DFT results

Compound & Symmetry & System & Functional & Volume [Å³/atom] & experiment \\
\hline
Ti2Co4GaAl & P4/mmm & - & DFT-PBEsol & 11.9 & - \\
Cs$_{2}$AgAuCl$_{5}$F & #42 & - & PET-MAD-S 1.6+D3(BJ) (machine-learned potential) & 27.4 & - \\
C$_{32}$H$_{16}$O$_{6}$ & #14 & at 1 GPa & r2SCAN+D3(BJ) & 9.4 & C32H16O6 (P21/c) at ambient pressure: volume = 10.56 Å³/atom (diffraction) \\
Ba$_{3}$Co & #65 & - & DFT (r2SCAN) & 47.4 & - \\
Ag$_{7}$Ge & #225 & +1% biaxial strain in the (001) plane & DFT-PBEsol & 16.8 & - \\
Hg$_{2}$ZnTe$_{3}$ & #139 & - & HSEsol & 25.6 & - \\
Co$_{6}$Fe$_{3}$Al$_{2}$In & #71 & -0.75% uniaxial strain along [100] & DFT (r2SCAN) & 11.9 & - \\
FeCu$_{3}$C$_{6}$N$_{6}$ & #162 & -1.5% biaxial strain in the (11-20) plane & DFT (r2SCAN) & 16.2 & - \\
Nb$_{3}$Mo$_{13}$ & #38 & - & DFT-PBEsol & 15.7 & - \\
C$_{6}$Cl$_{2}$N$_{4}$S$_{2}$ & #14 & - & rVV10 & 15.1 & volume = 15.53 Å³/atom (293 K, diffraction) \\
La$_{12}$Zn$_{3}$Al & #123 & - & hybrid DFT (HSE06) & 31.2 & - \\
Co$_{3}$FePdNi$_{3}$ & #99 & - & DFT-PBEsol & 11.1 & - \\
Ti$_{2}$Cr$_{2}$CN$_{3}$ & #35 & +1% uniaxial strain along [001] & DFT (r2SCAN) & 9.4 & - \\
Mg$_{2}$Cd$_{2}$S$_{3}$Se & #35 & - & GAM & 25.9 & - \\
Pd2BiTe & P-6m2 & - & MACE-MPA-0 (machine-learned potential) & 22.7 & - \\
Pd$_{4}$CuGa & #12 & - & PET-OMAD-S (machine-learned potential) & 13.8 & - \\